Calculated properties

Compound	Symmetry	Case	Theory	Result	experimental value
MnNi<sub>5</sub>Fe<sub>2</sub>	I4/mmm, No. 139	-	PBEsol+DMFT	maximum long-time d-shell magnetic moment in the paramagnetic phase 3.373 μB; largest equal-time local magnetic moment of any d shell 3.565 μB	-
β-brass (CuZn)	Pm-3m	+0.75% biaxial strain in the (111) plane	DFT-LDA	mean atomic volume 12 Å³ per atom	unstrained CuZn (Pm-3m): volume = 12.77 Å³/atom (diffraction)